Calculated properties

Within GGA-PBEsol, an Y6ZnSe5(010) slab (C2/m, monoclinic) (film 12.1 angstroms in thickness) is found to have a calculated E_gap of 0.0 eV. a Pt8Te(001) slab (I4/mmm, tetragonal) (film 4.0 angstroms in thickness) was studied in HSE, where its calculated E_gap equals 0.0 eV. In the lab, Cu2SiS3 (Cc) shows a band gap of 2.56 eV (powder). Within HSE12, Cu2SiS3 (Imm2, orthorhombic) is found to have a calculated E_gap of 1.6 eV. Within HISS, LaAgZn2 (Fm-3m, cubic) is found to have a calculated E_gap of 0.0 eV. an ordered Sn0.4Ge0.6Se0.2Te0.8(11-20) slab (R3m, rhombohedral) (film 6.5 angstroms in thickness) was studied in HSE (remark: doubtful: the cell's symmetry or starting geometry may have kept it from a lower structure), where its calculated E_gap equals 0.9 eV. a ScBN2(11-20) slab (P3m1, trigonal) (film 4.6 angstroms in thickness) was studied in GW (G0W0 from r²SCAN), where its calculated E_gap equals 2.9 eV. Within HSE, a Sc2GaSn3(001) slab (I41/amd, tetragonal) (film 15.1 angstroms in thickness) is found to have a calculated E_gap of 0.0 eV. a CaZr4Zn5(101) slab (P4/mmm, tetragonal) (film 13.2 angstroms in thickness) was studied in HSE, where its calculated E_gap equals 0.0 eV. Within r²SCAN, Ta4Cr3WN4 (I4mm) is found to have a calculated E_gap of 0.0 eV. ZrRu2SiGe (I4mm) was studied in HSE, where its calculated E_gap equals 0.0 eV. Sc2CuGa3 (P3m1) was studied in GGA-PBEsol, where its calculated E_gap equals 0.0 eV. In the lab, bulk RuO2 (P42/mnm) shows a band gap of 0 eV (a metal, no gap). a rutile RuO2(110) slab (film 15.8 angstroms in thickness) was studied in GGA-PBEsol, where its calculated E_gap equals 0.0 eV. Within HSE, ZrPtSi (P-62m, hexagonal) is found to have a calculated E_gap of 0.0 eV. Within optB86b-vdW, Ag4Pd2InSb (Immm, orthorhombic) is found to have a calculated E_gap of 0.0 eV. a TiTaMo2(110) slab (P4mm, tetragonal) (film 4.4 angstroms in thickness) was studied in HSE, where its calculated E_gap equals 0.0 eV. The (110) surface of RuPtNiAl3 (P4mm) (8.6 Å film) was studied in GGA-PBEsol, where its calculated E_gap equals 0.0 eV. a Bi2O2Se(100) slab (C2/c, monoclinic) (film 4.1 angstroms in thickness) was studied in HSE, where its calculated E_gap equals 2.6 eV. Within HSEsol, a Sc8RuCu2(110) slab (C2/m, monoclinic) (film 13.4 angstroms in thickness) is found to have a calculated E_gap of 0.0 eV. YMoO4 (I41/amd) was studied in LDA, where its calculated E_gap equals 0.0 eV. SrCa2LaNi8 (R3m, rhombohedral) was studied in GGA-PBEsol, where its calculated E_gap equals 0.0 eV. In the lab, SnTe (rock salt, Fm-3m) shows a band gap of 0.18 eV. SnTe (Fmmm) was studied in HISS, where its calculated E_gap equals 0.0 eV. CoPdAu2Ni3 (Imm2, orthorhombic) was studied in HSE, where its calculated E_gap equals 0.0 eV. a Sc4Co2Cu(0001) slab (R-3m, rhombohedral) (film 21.1 angstroms in thickness) was studied in GGA-PBEsol, where its calculated E_gap equals 0.0 eV. As measured, bulk CoPt (phase not stated) has a band gap of 0 eV (metallic, no gap). a CoPt(110) slab (I41/amd, tetragonal) (film 9.2 angstroms in thickness) was studied in HSE, where its calculated E_gap equals 0.0 eV. A (110)-cut slab of La3CuO6 (ca. 10 Å thick, in the ordered crystal's own setting, outermost O sites occupied by Se) was studied in HSEsol, where its calculated E_gap equals 1.1 eV. a HfPo(11-20) slab (P63/mmc, hexagonal) (film 7.4 angstroms in thickness) was studied in r²SCAN+SOC, where its calculated E_gap equals 0.0 eV. Within HSE, a Rb2NaRhBr6(10-10) slab (P-3m1, trigonal) (film 12.7 angstroms in thickness) is found to have a calculated E_gap of 3.2 eV. In the lab, Ta2AlC (P63/mmc) shows a band gap of 0 eV (211 MAX phase, a metal, no gap). 211 MAX phase Ta2AlC was studied in r²SCAN, where its calculated E_gap equals 0.0 eV. Within HSE, a BaNiSn(110) slab (P213, cubic) (film 9.7 angstroms in thickness) is found to have a calculated E_gap of 0.0 eV. A (100)-cut slab of KCuO2 (t ≈ 9 Å, outermost K atoms replaced with Cs) was studied in HSE, where its calculated E_gap equals 2.7 eV. Within HSE, a BaCuSe2(001) slab (P4/nmm, tetragonal) (film 9.4 angstroms in thickness) is found to have a calculated E_gap of 0.0 eV. a Pd2NiSn4(10-11) slab (R-3m, rhombohedral) (film 10.8 angstroms in thickness) was studied in r²SCAN, where its calculated E_gap equals 0.0 eV.